Simulation summary

Crystal & Symmetry & Case & Functional & Remark & ΔEf [eV per atom] & measured \\
\hline
Ga4SeS3 & Cm & - & HSE06+D3(BJ) & - & -0.8 & - \\
BiCu & Pmma & - & rVV10 & - & 0.1 & - \\
CaAsSe3 & P1 & - & MS-B86bl & doubtful: it includes the strain energy of another functional's geometry & -0.8 & - \\
Cr2MnZnF8 & C2/m & - & DFT-r2SCAN & not the ground state & -2.7 & - \\
SrZnO2 & Pnma & - & DFT-r2SCAN & - & -2.4 & - \\
Sn3BaO4 & P-62c & - & SCAN+rVV10 & doubtful: it includes the strain energy of another functional's geometry & -1.9 & - \\
FeZrSb & P6_3mc & - & GAM & doubtful: it includes the strain energy of another functional's geometry & -0.1 & - \\
CrWB2 & I4_1md & - & DFT-HSE06 & doubtful: it includes the strain energy of another functional's geometry & -0.2 & - \\
Ir6VNb & P-6m2 & - & DFT-PBEsol & - & -0.6 & - \\
SnPb5Se5S & Pm & - & DFT-PBEsol & - & -0.5 & - \\
LuLiTe2 & R-3m & - & DFT-r2SCAN & - & -1.5 & - \\
TaZr4Hf3N8 & P3m1 & - & TPSS & doubtful: it includes the strain energy of another functional's geometry & -1.7 & - \\
RuCoZr2Hf2Si4 & Cm & - & DFT-HSE06 & doubtful: it includes the strain energy of another functional's geometry & -0.9 & - \\
Ga2Rh4Mg5 & P-1 & - & DFT-HSE06 & doubtful: it includes the strain energy of another functional's geometry & -0.7 & - \\
Au2Ca5 & C2/c & - & DFT-PBEsol & - & -0.5 & - \\
Sn4Se3S2 & Cm & - & MS-B86bl & doubtful: it includes the strain energy of another functional's geometry & -0.3 & - \\
GaNiTi4N2 & P-6m2 & - & DFT (LDA) & doubtful: it includes the strain energy of another functional's geometry & -1.4 & - \\
YbZnSn & P63mc & - & DFT-HSE06 & doubtful: it includes the strain energy of another functional's geometry & -0.5 & - \\
Mo4S6TeSe & P1 & - & DFT (LDA) & doubtful: it includes the strain energy of another functional's geometry & -0.9 & - \\
Sc2HfGe2 & P4/mbm & - & PET-OMAD-S (machine-learned potential) & - & -0.8 & - \\
Zn2Ni3Ti & P4/mmm & - & MACE-MPA-0 (machine-learned potential) & - & -0.3 & - \\
Ru5Nb & Cmmm & - & PET-OMat-S (machine-learned potential) & - & 0.0 & - \\
ZrPtSe2Te2 & Cm & sheet, 1 layer & DFT-r2SCAN & doubtful: it includes the strain energy of another functional's geometry & -0.8 & - \\
Zn3Ag4 & I4/mmm & - & PET-MAD-S 1.6 (machine-learned potential) & - & 0.0 & - \\
Sr4SiGeO8 & F222 & - & r2SCAN+D3(BJ) & doubtful: it includes the strain energy of another functional's geometry & -3.0 & - \\
Nb2Te & P4/nmm & - & DFT (LDA) & doubtful: it includes the strain energy of another functional's geometry & -0.3 & - \\
YI3 & R-3 & - & r2SCAN+D3(BJ) & - & -1.9 & formation enthalpy = -598 kJ/mol (298 K) \\
Sn4AuPd6Cu & P-3m1 & - & DFT-r2SCAN & - & -0.4 & - \\
In6Cu7 & R-3m & - & DFT-HSE06 & doubtful: it includes the strain energy of another functional's geometry & 0.0 & - \\
Cd3Ag2Au4 & C2/m & - & DFT-PBEsol & - & -0.1 & - \\
PdIn & C2/m & - & DFT-PBEsol & - & -0.5 & PdIn (Pm-3m): formation enthalpy = -122.8 kJ/mol (powder, 320 K, liquid-tin solution calorimetry) \\
PbSnSr8O12 & R-3 & - & DFT-PBEsol & - & -2.5 & - \\